Simulation summary

Compound	Space group	System	Theory	Remark	Result	measured
anti-CdCl2-type Cs2O	R-3m	-	DFT-r2SCAN	-	volume 34.3 Å³ per atom	volume 33.10 Å³/atom (diffraction)
Cu2MnSnS4	Aem2	on the lattice of Cu2HgSnS4	DFT-PBEsol	-	calculated band gap 0.00 eV	unstrained Cu2MnSnS4 (stannite, I-42m): band gap 1.59 eV (direct)
Ag1 Co15 Sn4	P4/mmm, tetragonal	-	PBEsol+DMFT	-	calculated band gap 0.00 eV	-
Al2 Cd2 F2 Ge1 O8 Si1	C2, monoclinic	-	DSH	-	calculated band gap 6.25 eV	-
fcc elemental silver	-	ε_biax = -0.75% in the (110) plane	DFT-r2SCAN	-	density of states within about 0.2 eV of the Fermi level 0.256 states/eV per atom; mean Fermi velocity 14.77 10⁵ m/s; energy relative to the unstrained cell 0.859 meV/atom; mean in-plane stress, positive in tension -1.197 GPa	-
C10H6B2F4N4	C2/m	-	r²SCAN+rVV10	-	calculated band gap 3.98 eV	-
Cd3 Cu2 Sn1	Cmmm, orthorhombic	-	DFT-HSE06	-	calculated band gap 0.00 eV	-
YF3	P63/mmc	-	WC	-	mean electron effective mass 2.28 electron masses	-
Ca1 Cu3 O4	Cmmm, orthorhombic	ε_[010] = -1%, uniaxial	MACE-MPA-0 (machine-learned potential)	-	energy relative to the unstrained cell 1.060 meV/atom; uniaxial stress, positive in tension -2.758 GPa	-
TlSe-type In₀.₅Ga₀.₅Se	-	initial structure: P4/ncc	DFT (LDA)	doubtful: it includes the strain energy of another functional's geometry	energy relative to the I4/mcm structure -42.78 meV/atom	-
Mo1 Nb2 S6	-	sheet	DFT-PBEsol	-	formation energy -1.05 eV per atom	-
Li1 O6 Ti2 Y1	R3, rhombohedral	-	AM05	-	calculated band gap 3.21 eV	-
Co6 Fe3 Ni2 Pd4	Cm, monoclinic	Cm atomic arrangement with 67% mixed pairs	DFT-PBEsol	-	density of states within about 0.4 eV of the Fermi level 1.185 states/eV per atom; spin polarisation near the Fermi level -61.51 %; largest spin moment on one atom 2.642 μB	-
Ga1 In4 P4 Sb1	Imm2, orthorhombic	-	GFN1-xTB (tight binding)	-	volume 26.8 Å³ per atom	-
C2 Ga1 O1 Ti4	P6̄m2, hexagonal	-	DFT-PBEsol	-	volume 11.5 Å³ per atom	-
Os1 Sn2	Fmmm, orthorhombic	-	DFT-r2SCAN	-	density of states within about 0.4 eV of the Fermi level 0.646 states/eV per atom	-